Calculated properties

Al5Rh2Ti (No. 8) by mBEEF → DOS near EF (about ±0.2 eV) 0.478 states/eV per atom
Ge4Ir8Li3Zn (No. 139) by MACE-MPA-0 (machine-learned potential) → elastic stiffness c44 70.41 GPa, ν_VRH 0.325, polycrystalline longitudinal sound velocity 4.355 km s⁻¹, transverse wave speed cT in a polycrystalline solid 2.218 km s⁻¹, Debye characteristic temperature from elastic data 311.9 K
strontium zinc oxide (No. 166), +2% biaxial strain in the (10-10) plane by PBEsol → volume 19 Å³ per atom [experiment: unstrained SrZnO2 (Pnma): volume 13.90 Å³/atom (diffraction)]
Ag2AlLiSc4 (No. 166) by PET-OMat-S (machine-learned potential) → formation energy -0.2 eV per atom